DFT results

We ran rVV10 on a sheet of In4Se3S in Pm (2 layers) (remark: doubtful) and found that its IP is 5.72 eV.

When an atomically thin sheet of LaPtI in P$\bar{3}$m1 (2L) is calculated with r2SCAN+D3(BJ), the IP is 5.34 eV.

We ran DFT (PBEsol) on the (110) surface of Sr4CaTe5 in I4/mmm (9.8 Å film) and found that its IP is 4.51 eV.

When the (100) Cu$_{2}$InAlS$_{2}$Se$_{2}$ surface in C2 (thickness t = 13.8 Å) is calculated with r2SCAN meta-GGA, the IP is 5.02 eV.

When the (10-10) surface of AgAlO2 in P63/mmc (10.0 Å film) is calculated with HSE06 hybrid DFT, the IP is 5.87 eV.

We ran HSE03 on the (11$\bar{2}$0) KScSeTe surface in R3m (thickness t = 4.1 Å) and found that its IP is 5.40 eV.

When the (010) SnSeTe surface in Pnma (thickness t = 8.0 Å) is calculated with rev-vdW-DF2, the IP is 5.05 eV.

When the (100) SrGeOSe$_{2}$ surface in P2$_{1}$2$_{1}$2$_{1}$ (thickness t = 7.0 Å) is calculated with BEEF-vdW, the IP is 5.71 eV.

When the (001) surface of TiO2 in Pnma (13.6 Å film) is calculated with r2SCAN meta-GGA, the IP is 6.89 eV. When TiO2 (P42/mnm) is measured, the ionisation energy is 7.36 eV (single crystal, (001) face, photoelectron spectroscopy).

When the (110) Rb$_{2}$VF$_{2}$Cl$_{4}$ surface in C2/m (thickness t = 16.8 Å) is calculated with DFT (PBEsol), the IP is 5.48 eV.

When the (11-20) surface of GdCuO2 in R-3m (3.6 Å film) is calculated with DFT (PBEsol), the IP is 4.52 eV.

We ran DFT-LDA on an atomically thin sheet of CuAlTe$_{2}$ and found that its IP is 4.69 eV.

When the (11-20) surface of Mg2Cd3STe4 in R3m (8.9 Å film) is calculated with HSE06 hybrid DFT, the IP is 6.00 eV.

When the (001) Li$_{3}$Ba$_{2}$NbN$_{4}$ surface in C2/c (thickness t = 4.8 Å) is calculated with DFT (PBEsol), the IP is 2.56 eV.

We ran DFT-LDA on the (001) MgSnGe$_{2}$O$_{6}$ surface in C2/c (thickness t = 8.0 Å) and found that its IP is 6.30 eV.

When the (100) Sr$_{2}$CoTcO$_{6}$ surface in I4/m (thickness t = 8.2 Å) is calculated with r2SCAN meta-GGA (remark: not the ground state), the IP is 4.74 eV.